Simulation summary

CHGNet 0.3.0 (machine-learned potential) predicts that Tl3In2Cl2Br3 (Cm, monoclinic) (+2.4% biaxial strain in the (001) plane) has a volume of 36.3 Å³ per atom.
DFT-r2SCAN gives CsLuSSe (R3m, rhombohedral) (remark: doubtful) a hole mass (harmonic mean over directions) of 0.573 m_e.
DFT-PBEsol predicts that Na2La4Ta2S11O (P1, triclinic) has a mean electron effective mass of 0.83 electron masses.
DFT-r2SCAN predicts that Ba3Sr3S2Se4 (C2, monoclinic) has a static dielectric constant of 11.9.
EAM (force field) predicts that Pd5Ag3 (Cmmm, orthorhombic) (+1.6% uniaxial strain along [010], other dimensions held) (remark: without LO-TO splitting) has a highest zone-center phonon frequency of 195 cm⁻¹.
DFT (LDA) gives Ca2SiGeO6 (Fm-3m) a mean electron effective mass of 0.31 electron masses.
DFT-PBEsol gives MnCoPtNi (Pmmm, orthorhombic) (-0.75% biaxial strain in the (001) plane) a density of states within about 0.2 eV of the Fermi level of 1.119 states/eV per atom, a mean Fermi velocity of 2.690 10⁵ m/s, a spin polarisation near the Fermi level of 35.99 %, a largest spin moment on one atom of 2.838 μB, an energy relative to the unstrained cell of 1.514 meV/atom and a mean in-plane stress, positive in tension of -2.708 GPa.
AM05 predicts that FePtNi (I4mm) has a density of states within about 0.2 eV of the Fermi level of 0.824 states/eV per atom, a mean Fermi velocity of 3.906 10⁵ m/s, a spin polarisation near the Fermi level of -50.36 % and a largest spin moment on one atom of 2.865 μB.
AM05 gives Na4Be4AsP3 (I4mm) a hole mass (harmonic mean over directions) of 0.342 m_e.
r2SCAN+D3(BJ) gives 2H-tin disulfide (P-3m1, trigonal) (+2.25% shear strain between [0001] and [11-20]) an energy relative to the unstrained cell of 0.339 meV/atom and a shear stress of 0.210 GPa.
optB88-vdW predicts that BaRh2GaAs (I4mm, tetragonal) (+0.5% biaxial strain in the (100) plane) has a volume of 22.0 Å³ per atom.
DFT-PBEsol predicts that bismuth niobate (Cmc2_1, orthorhombic) has a lowest optical phonon at the zone centre (negative if imaginary) of -86.99 cm⁻¹, a mean electronic relative permittivity of 6.606 and a long-wavelength refractive index (mean over directions) of 2.570.
DFT-PBEsol gives CdHg3ZnS5 (R3m, rhombohedral) (at 1 GPa) a volume of 23.6 Å³ per atom.
vdW-DF3-opt2 predicts that silicon carbide (I2_12_12_1, orthorhombic) has a volume of 11.1 Å³ per atom. Measurements on SiC (R3m) find a volume of 10.33 Å³/atom (diffraction).
MS-B86bl predicts that RbAgCl2 (P4/nmm, tetragonal) has a formation energy of -1.14 eV per atom.
DFT-PBEsol predicts that LiCu2VSe2S2 (P2, monoclinic) has a highest zone-centre vibration of the computed cell of 464.9 cm⁻¹, an energy of mixing from LiCu2VSe4 and LiCu2VS4 in the P-42m structure of -2.831 meV/atom, a shear modulus (Hill average) of 12.58 GPa, a Young's modulus (Hill average) of 32.62 GPa, a Poisson's ratio (Hill average) of 0.296 and a longitudinal speed of sound in a polycrystal of 3.345 km/s.